PtNiGe2 (Pmc21), -2% uniaxial strain along [001] / PBE / cell volume per atom 15.2 Å3/atom
trigonal Sn₇Si₅ (P3m1), -1.2% axial strain in the [11-20] direction / SevenNet-l3i5 (machine-learned potential) / cell volume per atom 28.8 Å3/atom
orthorhombic GeSi₂N₄ (Imma) / CHGNet 0.3.0 (machine-learned potential) / cell volume per atom 9.1 Å3/atom
Ba2ZrTiO6 (Fm-3m), +0.8% biaxial strain in the (110) plane / SevenNet-l3i5+D3(BJ) (machine-learned potential) / cell volume per atom 14.1 Å3/atom
tetragonal InGaAs₂ (P4/mmm) / PBE / cell volume per atom 22.4 Å3/atom
GeSi2O6 (C222), at 12 GPa / rigid-ion Morse (force field) / cell volume per atom 13.7 Å3/atom
tetragonal PbTi₂HfO₆ (P4/mmm) / MACE-MPA-0 (machine-learned potential) / cell volume per atom 11.9 Å3/atom
SnPtS4 (P2/m) / PBE+D3(BJ) / cell volume per atom 20.0 Å3/atom
Fe8CN (Fm-3m) / PBE / cell volume per atom 10.8 Å3/atom
trigonal HfTaNbC₃ (P-3m1), P-3m1-ordered, unlike-pair fraction 0% / PET-OMat-S (machine-learned potential) / cell volume per atom 11.7 Å3/atom
tetragonal LaYAu₂Bi₄ (P4mm), +2% axial strain in the [100] direction / PET-OMat-S (machine-learned potential) / cell volume per atom 27.8 Å3/atom
cubic LiPdGa₂ (Fm-3m), +2.4% isotropic strain within the (001) plane / PBE / cell volume per atom 15.0 Å3/atom; vs measured: unstrained LiPdGa2 (Fm-3m): volume = 13.87 Å³/atom (diffraction)